Crystal & Symmetry & System & Theory & Remark & Result & measured \\
\hline
B2Se2ClF & #38 & - & r2SCAN+D3(BJ) & - & formation energy -0.95 eV per atom & - \\
Ba3NiO4 & #139 & - & r2SCAN+rVV10 & - & formation energy -2.38 eV per atom & - \\
Ti6Nb3NiPd2 & #65 & - & r2SCAN+rVV10 & - & density of states within about 0.4 eV of the Fermi level 0.980 states/eV per atom; energy of mixing from Ti2NbPd and Ti2NbNi in the P4/mmm structure 9.663 meV/atom & - \\
NbTi4Mo & #156 & - & HISS & - & calculated band gap 0.00 eV & - \\
BaPtZn & #194 & +2% strain along the [11-20] axis, no transverse cell relaxation & PET-OMat-S (machine-learned potential) & without LO-TO splitting & highest zone-center phonon 155 cm⁻¹ & - \\
pyrite-type SiO2 & Pa-3 & - & non-SCC DFTB (tight binding) & without LO-TO splitting & highest zone-center phonon 893 cm⁻¹ & SiO2 (P42/mnm): highest zone-centre phonon = 966.2 cm⁻¹ (Raman) \\
SrAg2AlGe & #44 & - & DFT (PBEsol) & - & density of states within about 0.2 eV of the Fermi level 0.406 states/eV per atom; shear modulus (Hill average) 27.45 GPa; Young's modulus (Hill average) 72.80 GPa; Poisson's ratio (Hill average) 0.326; longitudinal speed of sound in a polycrystal 4.092 km/s; transverse speed of sound in a polycrystal 2.079 km/s & - \\
CsCdSbCl6 & #149 & - & v2-sregTM & doubtful & electron effective mass 1.24 electron masses & - \\
Hg4BeSeTe4 & #160 & - & r2SCAN+D3(BJ)-ATM & - & formation energy -0.19 eV per atom & - \\
HfTaNbAu & F-43m & - & DFT (PBEsol) & - & bulk modulus 182 GPa & - \\
ordered PtS0.75Se1.25 & #156 & +3% biaxial (0001) strain at constant perpendicular cell length & rVV10 & - & lowest optical phonon at the zone centre (negative if imaginary) 20.47 cm⁻¹ & - \\
Ca2In2Se5 & #164 & - & PET-MAD-S 1.6+D3(BJ) (machine-learned potential) & - & bulk modulus 35 GPa & - \\
ordered Mg0.25Cd0.5Zn0.25Se & #6 & - & GW (G0W0 from r2SCAN) & - & calculated band gap 2.31 eV & - \\
HfZrCrMo3 & #160 & - & DFT (PBEsol) & - & volume 16.9 Å³ per atom & - \\
TaWS3Te & #156 & - & GW (G0W0 from PBE) & - & density of states within about 0.2 eV of the Fermi level 0.393 states/eV per atom & - \\
GaSiCN & P3m1 & - & DFT (PBEsol) & - & lowest optical phonon at the zone centre (negative if imaginary) 193.1 cm⁻¹; mean electronic relative permittivity 6.317; mean linear thermal expansion coefficient at 300 K 3.117 10⁻⁶/K; thermal expansion coefficient across the c axis at 300 K 3.142 10⁻⁶/K; thermal expansion coefficient along the c axis at 300 K 3.067 10⁻⁶/K; mean Grüneisen parameter at 300 K 0.798 & - \\
rutile SnO2 & #136 & uniaxial strain ∥ [110]: -0.8% & AM05 & - & lowest optical phonon at the zone centre (negative if imaginary) 105.9 cm⁻¹ & - \\
PbP2O6 & C2/m & - & r2SCAN meta-GGA & - & volume 14.9 Å³ per atom & PbP2O6 (P21/c): volume = 13.91 Å³/atom (diffraction) \\
CaCu2Zn2 & #139 & - & HSE12 & - & lowest optical phonon at the zone centre (negative if imaginary) 91.03 cm⁻¹ & - \\
ordered SnS0.4Te0.6 & #8 & biaxially strained by +1% in the (001) plane & SevenNet-0 (machine-learned potential) & doubtful: it relaxed to a cell whose proportions differ from the given one's by over 8%; without LO-TO splitting & highest zone-center phonon 177 cm⁻¹ & - \\
GaAs & #194 & constrained to the AlAs lattice & WC & - & density of states within about 0.2 eV of the Fermi level 0.402 states/eV per atom; mean Fermi velocity 8.099 10⁵ m/s & - \\
LaTiIr2Ga & #119 & - & optB86b-vdW & - & formation energy -0.80 eV per atom & - \\
V4Ga2CN & #164 & - & PET-MAD-S 1.6 (machine-learned potential) & - & volume 11.6 Å³ per atom & - \\
Mo2RuAl3 & #194 & constrained to the Nb2RuAl3 lattice & r2SCAN meta-GGA & - & resistivity from phonons at 300 K (in the basal plane) 83.18 μΩ cm; resistivity from phonons at 300 K (along c) 66.13 μΩ cm; electron-phonon coupling constant λ 0.638; electrons' mean free path at 300 K 2.288 nm & - \\
ordered In0.5Ga0.5Te & #123 & at 3 GPa & DFT (PBEsol) & doubtful & mean Fermi velocity 8.168 10⁵ m/s & - \\
B4P2AsSb & #38 & at 7.5 GPa & DFT (PBEsol) & without LO-TO splitting & highest zone-center phonon 786 cm⁻¹ & - \\
SbAl3As4 & P3m1 & - & PET-OMAD-S (machine-learned potential) & - & formation energy -0.18 eV per atom & - \\
B2NP & #115 & biaxially strained by -3% in the (110) plane & mBEEF & - & volume 8.1 Å³ per atom & - \\
Zr2Ni2Sn & #65 & biaxially strained by +1.5% in the (010) plane & r2SCAN meta-GGA & - & density of states within about 0.2 eV of the Fermi level 0.614 states/eV per atom; energy relative to the unstrained cell 5.582 meV/atom; mean in-plane stress, positive in tension 3.302 GPa & - \\
CsAlSi & P63/mmc & - & PET-OMat-S+D3(BJ) (machine-learned potential) & - & formation energy 0.03 eV per atom & - \\
BaZrCo2 & #123 & - & MACE-MPA-0 (machine-learned potential) & - & elastic constant C44 23.48 GPa; Poisson's ratio (Hill average) 0.292; longitudinal speed of sound in a polycrystal 4.085 km/s; transverse speed of sound in a polycrystal 2.215 km/s; elastic Debye temperature 265.5 K & - \\
LiYTe2 & #156 & - & TM & - & formation energy -1.33 eV per atom & - \\